First-principles data

crystal & space group & system & expt. & theory & remark & cell volume per atom [Å³/atom] \\
\hline
hexagonal Nb3SnS6 & P6322, no. 182 & - & - & PBEsol & - & 20.6 \\
In2CuMnS4 & Amm2 & - & - & PBEsol & - & 21.8 \\
tetragonal Sr2Ca2Sb2Te & I4/mmm, no. 139 & - & - & PET-OMAD-S (machine-learned potential) & - & 37.6 \\
rhombohedral ordered Mg0.25Cd0.75S & R3m, no. 160 & - & - & PBEsol & - & 24.2 \\
monoclinic In3Y4Fe2 & P2/m, no. 10 & - & - & MS-B86bl & - & 23.7 \\
trigonal InSeBr & P3m1, no. 156 & - & - & r2SCAN+D3(BJ) & - & 28.3 \\
hexagonal Nb3VSe8 & P-6m2, no. 187 & - & - & SCAN+rVV10 & doubtful & 21.7 \\
La2MoO6 & I-42m & at 12 GPa & La2MoO6 (I-42m) at ambient pressure: volume = 14.85 Å³/atom (diffraction) & PBEsol & - & 14.8 \\
trigonal Na2UF6 & P321, no. 150 & - & Na2UF6 (P3): volume = 13.01 Å³/atom (diffraction) & PBEsol+U & - & 12.9 \\
Na2BrI & P4/mmm & - & - & r2SCAN & - & 30.1 \\
Cu3Bi & I4/mmm & - & - & r2SCAN & - & 15.7 \\
orthorhombic Al4ZrGeS10 & Amm2, no. 38 & - & - & r2SCAN & - & 20.7 \\
orthorhombic YScInN3 & Imm2, no. 44 & -1.5% uniaxial strain along [001] & - & PET-OMat-S (machine-learned potential) & - & 13.0 \\
WRh4 & I4/m & - & - & SevenNet-l3i5 (machine-learned potential) & - & 14.5 \\
nevskite (BiSe) & - & -1.5% uniaxial strain along [1-100] & unstrained BiSe (Fm-3m): volume = 26.87 Å³/atom (diffraction) & GFN1-xTB (tight binding) & - & 26.6 \\
rhombohedral MnIr3O8 & R-3m, no. 166 & - & - & rev-vdW-DF2 & - & 11.7 \\
TiRhPtCu & Pmmm & at 1.5 GPa & - & PET-OMat-S (machine-learned potential) & - & 14.0 \\
tetragonal Sr2CoO2ClI & I4mm, no. 107 & - & - & PBEsol & - & 19.8 \\
TiGe2 & I4/mmm & - & TiGe2 (Fddd): volume = 15.97 Å³/atom (diffraction) & r2SCAN & - & 16.1 \\
monoclinic Ir2Bi5O12 & C2/m, no. 12 & - & - & r2SCAN & - & 14.5 \\
cubic Li6PO5I & F-43m, no. 216 & +3% biaxial strain in the (001) plane & - & MACE-MPA-0 (machine-learned potential) & - & 12.6 \\
tetragonal ordered MgS0.5Se0.25Te0.25 & P-4m2, no. 115 & - & - & LDA & - & 25.6 \\
tetragonal La2Ni4InSi3 & P-4m2, no. 115 & -4.5% uniaxial strain along [100] & - & BEEF-vdW & - & 17.2 \\
hexagonal SrPdCu4 & P-6m2, no. 187 & +1.5% biaxial strain in the (0001) plane & - & PBEsol & - & 16.1 \\